First-principles data

We ran DFT-PBEsol on Ca3La2 [R-3m] (at 8 GPa) (remark: without LO-TO splitting) and found that its top zone-centre optical mode is 207 cm-1.
When unstrained O2Sn (cassiterite, P42/mnm) is measured, the static permittivity is 14 (natural mineral, dielectric-liquid separation method). We ran DFT (r2SCAN) on columbite-type O₂Sn ((001)-plane biaxial strain: +1.6%) and found that its static dielectric constant ε0 is 12.0.
When La₂Ni₃P₄ [P-4m2] is calculated with PET-OMat-S (machine-learned potential), the elastic modulus C44 is 85.17 GPa, the VRH Poisson's ratio is 0.245, the aggregate compressional wave velocity VP is 5.792 km s⁻¹, the transverse sound velocity vt of the polycrystalline aggregate is 3.366 km s⁻¹ and the Debye characteristic temperature from elastic data is 435.0 K.
When PbTi4O9 [C2] is calculated with DFT-PBEsol, the electron effective mass is 3.89 m₀.
We ran DFT (LDA) on Ga₃InP₃Sb [Pm] (remark: doubtful: it includes the strain energy of another functional's geometry) and found that its formation enthalpy is -0.21 eV per atom.
When La₇Se₁₂Y [C2] is calculated with hybrid DFT (HSE06), the D_calc is 4.843 g/cm3, the average nearest-neighbour interatomic distance is 2.953 angstrom, the a-axis length is 8.832 angstrom, the b-axis lattice constant is 25.66 angstrom, the length of lattice vector c is 7.477 angstrom and the cell angle beta (conventional cell) is 125.6 degrees.
We ran DFT (r2SCAN) on Ni3S [Cmcm] (+1.5% biaxial strain in the (001) plane) and found that its longest Ni–neighbour distance in the first coordination sphere is 2.189 angstrom and its perpendicular strain ε⊥ along the (001) normal is -3.076 %.
When OS₅SrTa₂ [Cm] is calculated with DFT (r2SCAN) (remark: doubtful), the mh* (harmonic average over directions) is 0.780 m₀.
We ran AM05 on CoCu₂NiRu₂Ti₆ [I4mm] and found that its electronic density of states near the Fermi level (within about 0.4 eV) is 0.985 states/eV per atom.
We ran DFT-PBEsol on Pt₄S₇Te [R3m] (remark: doubtful) and found that its mh* (harmonic average over directions) is 1.234 m₀.
We ran MACE-MPA-0 (machine-learned potential) on BaO₄Sr [Pmmm] (1/1 superlattice) and found that its formation enthalpy is -2.01 eV per atom.
We ran r²SCAN+rVV10 on CsLiGeF6 [P312] (+3% biaxial strain in the (0001) plane) and found that its calculated energy gap is 7.04 eV.
We ran DFT-PBEsol on CGe₇ [Amm2] (under biaxial strain of +1.6% in the (001) plane, other dimensions fixed) (remark: without LO-TO splitting) and found that its top zone-centre optical mode is 504 cm-1.
In experiments on unstrained AgAlS2 (I-42d), the volume is 20.80 Å³/atom (diffraction). We ran DFT (r2SCAN) on chalcopyrite AgAlS2 [I-42d] (+2.4% biaxial strain in the (001) plane) and found that its volume is 21.4 Å^3/atom.
We ran DFT-PBEsol on Al [P6/mmm] and found that its wavenumber of the lowest-lying optical phonon at the Brillouin zone centre (negative if imaginary) is -78.37 cm-1.
When AgCu₂Ta [P-6m2] is calculated with PET-OMAD-S (machine-learned potential), the formation enthalpy is 0.17 eV per atom.